DFT results

At the DFT-r2SCAN level, PbCuOS [Pmmm] shows a mean carrier speed at the Fermi energy of 5.104 10⁵ m/s. At the DFT (LDA) level, MgMnSe2 [P-4m2] shows a magnetic moment of 0.00 μ_B/atom. According to PET-OMat-S (machine-learned potential), Cd7Sn [P4/mmm] has a formation enthalpy of 0.02 eV per atom. At the DFT-PBE level, AlBNAs [R3m] (-1.5% biaxial strain in the (0001) plane) shows a frequency of the lowest Γ-point optical mode (negative values denote imaginary frequencies) of 157.1 1/cm. At the DFT-PBEsol level, Li2NbBiO6 [R3] (-1.6% uniaxial strain along [1-100]) shows an E_strain of 1.115 meV atom⁻¹ and an axial stress under uniaxial loading (tensile positive) of -1.680 GPa. At the DFT-r2SCAN level, chalcopyrite AgGaTe2 shows a mean atomic volume of 30.6 Å³/atom. In experiments on it, the volume is 29.51 Å³/atom (diffraction). At the PET-OMat-S+D3(BJ) (machine-learned potential) level, Sb2Te3 [R-3m] (-1% biaxial strain in the (0001) plane) shows a frequency of the lowest Γ-point optical mode (negative values denote imaginary frequencies) of 49.43 1/cm. According to PET-OMAD-S (machine-learned potential), SrAl2PbO6 [P4/mmm] (at 4 GPa) has a mean atomic volume of 10.4 Å³/atom. At the PET-OMat-S+D3(BJ) (machine-learned potential) level, hexagonal CsMgCl3 (-0.5% biaxial strain in the (0001) plane) shows an E_strain of 0.169 meV atom⁻¹ and a ⟨σ_∥⟩ (tension positive) of -0.199 GPa. At the DFT-r2SCAN level, SiGeO4 [P1] shows a computed E_g (direct) of 5.141 eV. At the PBE+D3(BJ) level, LiAu [Pm-3m] (on the lattice of LiHg) shows an electronic DOS in a window of about ±0.2 eV centered on the Fermi energy of 0.229 states/eV per atom, a mean carrier speed at the Fermi energy of 11.11 10⁵ m/s, a C11 of 20.85 GPa, a C12 of 26.08 GPa and a C44 of 27.17 GPa. According to PBE+D3, Zn2SeTe [P-4m2] has a mean atomic volume of 25.4 Å³/atom.